Calculated properties

- galena (PbS): DFT-LDA E_f -0.6 eV atom⁻¹; vs expt.: formation enthalpy -100.4 kJ/mol, or -0.5203 eV/atom (298 K)
- lanthanum lutetium nitride (La₃LuN₄) (Pm3̄m, cubic): PET-OMat-S+D3(BJ) (machine-learned potential) E_f -1.5 eV atom⁻¹
- BiSbTe₃ (R3m, rhombohedral): DFT-LDA (remark: doubtful: it includes the strain energy of another functional's geometry) E_f -0.2 eV atom⁻¹
- cerium lanthanum telluride (CeLaTe₆) (Amm2, orthorhombic), 2D sheet, 1L: PET-OMat-S (machine-learned potential) (remark: doubtful: it includes the strain energy of another functional's geometry) E_f -1.0 eV atom⁻¹
- sodium gold fluoride (NaAuF₄) (I4/mcm, tetragonal): DFT (PBEsol) E_f -1.8 eV atom⁻¹
- MgCdZn8Se10 (Pm): DFT (PBEsol) E_f -0.7 eV atom⁻¹
- Cs3P2Br4Cl5 (P1): r2SCAN meta-GGA E_f -1.3 eV atom⁻¹
- tantalum molybdenum tungsten carbide (Ta₃MoWC₅) (Imm2, orthorhombic): PET-MAD-S 1.6 (machine-learned potential) E_f -0.4 eV atom⁻¹
- WMoSi4 (C2/m): SevenNet-0 (machine-learned potential) E_f -0.5 eV atom⁻¹
- WMoSe2Te2 (Pmn21), sheet, 1 layer: PET-MAD-S 1.6+D3(BJ) (machine-learned potential) E_f -0.3 eV atom⁻¹
- HfTiS₂Se₂ (Pm, monoclinic): DFT (PBE) (remark: doubtful: it includes the strain energy of another functional's geometry) E_f -1.3 eV atom⁻¹
- copper silver bromide (Cu₃AgBr₄) (P4̄3m, cubic): r2SCAN+D4 E_f -0.4 eV atom⁻¹
- CaAl2C2 (P2/m): r2SCAN+D3(BJ) (remark: doubtful: it includes the strain energy of another functional's geometry) E_f 0.1 eV atom⁻¹
- titanium niobium vanadium silicide (Ti₂NbVSi₈) (Pmm2, orthorhombic): DFT-LDA (remark: doubtful: it includes the strain energy of another functional's geometry) E_f -0.5 eV atom⁻¹
- hafnium zirconium tantalum nitride (Hf₂ZrTa₃N₆) (P3m1, trigonal): LAK (remark: doubtful: it includes the strain energy of another functional's geometry) E_f -1.4 eV atom⁻¹
- hafnium molybdenum arsenide (HfMoAs₄) (Cm, monoclinic): r2SCAN meta-GGA (remark: doubtful: it includes the strain energy of another functional's geometry) E_f -0.5 eV atom⁻¹
- Si2AsP (Cm), sheet, 1 layer: PBE+D3(BJ) E_f 0.0 eV atom⁻¹
- In₂TeSe, 2D sheet: DFT (PBEsol) E_f -0.4 eV atom⁻¹
- Pd₂PtNi₃Ge₂Si (Pm, monoclinic): r2SCAN meta-GGA (remark: doubtful: it includes the strain energy of another functional's geometry) E_f -0.4 eV atom⁻¹
- BiSbSe₂Te (C2/m, monoclinic), 2D sheet, 1L: MACE-MPA-0+D3(BJ) (machine-learned potential) E_f -0.2 eV atom⁻¹
- Ba-Ga-Au compound BaGa₂Au₃ (P3̄m1, trigonal): r2SCAN meta-GGA E_f -0.5 eV atom⁻¹
- FeTaO4 (Cmcm): r2SCAN meta-GGA E_f -2.3 eV atom⁻¹
- ReRu (R-3m): PET-OMat-S (machine-learned potential) E_f 0.1 eV atom⁻¹
- SnSiSe₄ (P2₁/c, monoclinic): r2SCAN meta-GGA (remark: doubtful: it includes the strain energy of another functional's geometry) E_f -0.1 eV atom⁻¹
- strontium cerium oxide (SrCeO₃) (P3m1, trigonal): PBE+D3(BJ) (remark: doubtful: it includes the strain energy of another functional's geometry) E_f -3.2 eV atom⁻¹; vs expt.: SrCeO3 (Pnma): formation enthalpy -1687 kJ/mol (298.15 K, solution calorimetry in HCl + KI)
- SnGeCr₂Te₆, 2D sheet: revTPSS (remark: doubtful: it includes the strain energy of another functional's geometry) E_f -0.2 eV atom⁻¹
- SrPbZrTiO₆ (Pmm2, orthorhombic): DFT (PBEsol) E_f -2.9 eV atom⁻¹
- GaAlNAs (P3m1, trigonal): PET-OMat-S (machine-learned potential) E_f -0.3 eV atom⁻¹
- TiRuO3 (R3c): r2SCAN meta-GGA E_f -2.3 eV atom⁻¹
- Cs2CoS2 (Ibam): MACE-MPA-0 (machine-learned potential) (remark: doubtful: it relaxed to a cell whose proportions differ from the given one's by over 8%) E_f -0.8 eV atom⁻¹
- silver copper aluminum oxide (AgCuAl₂O₄) (P6̄m2, hexagonal): vdW-DF-cx E_f -2.1 eV atom⁻¹
- CsAsO₂ (Pbcm, orthorhombic): PBE+D3(BJ) E_f -1.5 eV atom⁻¹